Calculated properties

rutile SnO2 [P42/mnm], -1.2% biaxial strain in the (110) plane | SevenNet-l3i5 (machine-learned potential) | volume per atom: 12.4 Å^3/atom [experiment: unstrained SnO2 (P42/mnm): volume 11.92 Å³/atom (diffraction)]